Computed values

Formula, Symmetry, System, Theory, Remark, Result, experiment
Pb2TiO5, "Pbam, #55", -, r2SCAN+rVV10, -, E_f -1.9 eV atom⁻¹, -
In2SbAs, "P3m1, #156", -, HSE06 with spin-orbit coupling, -, "HSE06 separation of the Weyl nodes closest to the Fermi level 0.00 Å⁻¹; log10 conduction-band electron density (cm⁻³, HSE06, T = 300 K) 18.5", -
Ba2Au, "P4/mmm, #123", -, r2SCAN, -, magnetic moment 0.0 μ_B/atom, -
manganous ferrite, "R3m, #160", -, r2SCAN+U+rVV10, -, cell volume per atom 12 Å3/atom, MnFe2O4 (Fd-3m): volume 10.96 Å³/atom (diffraction)
Th5Ir2Pt2Cd, "P2/m, #10", -, r2SCAN, -, cell volume per atom 25 Å3/atom, -
2H-WTe2, P63/mmc, -, r2SCAN+rVV10, -, E_f -0.1 eV atom⁻¹, "WTe2 (Pmn21): formation enthalpy -38 kJ/mol (single crystal, 298.15 K, fluorine combustion calorimetry)"
Au2CmBr5, "Fddd, #70", -, r2SCAN+rVV10, -, E_f -1.0 eV atom⁻¹, -
Sr2YbTaO6, P21/c, -, r2SCAN, -, maximal altermagnetic spin-splitting energy 0.15 eV; average altermagnetic spin splitting 0.018 eV; energy gain of the most stable altermagnetic configuration over the lowest non-altermagnetic one -0.1 meV per magnetic atom, -
Co2MnO3, "Imm2, #44", -, r2SCAN+U, -, shear modulus 33 GPa; Young's modulus 91 GPa, -
Mn2IrAl, "P4/mmm, #123", (112) slab, r2SCAN, -, work function Φ 4.7 eV, -
InCr2W2O3F9, R32, (11-20) surface, r2SCAN, may be polar, γ_surf 0.9 J/m2, -
VMoN2, "P6_3/mmc, #194", no spin, r2SCAN, -, bulk elastic modulus 366 GPa, -